With DFT-PBEsol, we obtain for BiSbSeTe2 (space group C2, #5) an average volume per atom of 30.5 A^3/atom. With WC, we obtain for La2PdZnAs2O2 (space group P-4m2, #115) an average volume per atom of 18.2 A^3/atom. When PbTiO3 (P4mm) is measured, the volume is 12.67 Å³/atom (158 K, diffraction). Calculations on cubic perovskite PbTiO3 with DFT-PBEsol yield an average volume per atom of 12.1 A^3/atom. Calculations on NbGe2O6 (space group P-31m) with DFT-r2SCAN yield an average volume per atom of 10.2 A^3/atom. As measured, Pt (Fm-3m) has a volume of 15.08 Å³/atom (diffraction). Calculations on Pt (space group Fm-3m, #225) with DFT-PBEsol yield an average volume per atom of 15.1 A^3/atom. With DFT-PBEsol, we obtain for NiSn4 (space group P3121) an average volume per atom of 22.3 A^3/atom. With DFT-r2SCAN, we obtain for ordered CsSrP0.5As0.5 (space group P4mm, #99) an average volume per atom of 40.4 A^3/atom. With PET-OMAD-S (machine-learned potential), we obtain for Ti2PdNi3Al2 (space group P3m1, #156) (+1% uniaxial strain along [1-100]) an average volume per atom of 13.6 A^3/atom. With DFT-HSE06, we obtain for CdGePAs (space group C2, #5) an average volume per atom of 23.8 A^3/atom. With DFT-PBEsol, we obtain for Pb6Hg2TeSSe6 (space group I4mm) an average volume per atom of 27.3 A^3/atom. As measured, C12H30I4N2 (C2/m) at ambient pressure has a volume of 11.72 Å³/atom (295 K, diffraction). With SevenNet-0+D3(BJ) (machine-learned potential), we obtain for C12H30I4N2 (space group C2/m) (at 1.5 GPa) an average volume per atom of 9.7 A^3/atom. In the lab, VIr (P4/mmm) shows a volume of 13.79 Å³/atom (diffraction). With DFT-r2SCAN, we obtain for VIr (space group Pm-3m, #221) an average volume per atom of 14.2 A^3/atom. Calculations on LiTaO2 (space group P63/mmc, #194) with SevenNet-0+D3(BJ) (machine-learned potential) yield an average volume per atom of 9.5 A^3/atom. Calculations on Mg2Pd5Ag3Au2 (space group Cm, #8) (at 7.5 GPa) with DFT-r2SCAN yield an average volume per atom of 15.3 A^3/atom. Measurements on SnSb (Fm-3m) find a volume of 28.79 Å³/atom (diffraction). Calculations on NaCl-type SnSb with DFT-r2SCAN yield an average volume per atom of 28.9 A^3/atom. With DFT-PBEsol, we obtain for Rh8Co (space group I4/mmm, #139) (at 2 GPa) an average volume per atom of 13.1 A^3/atom.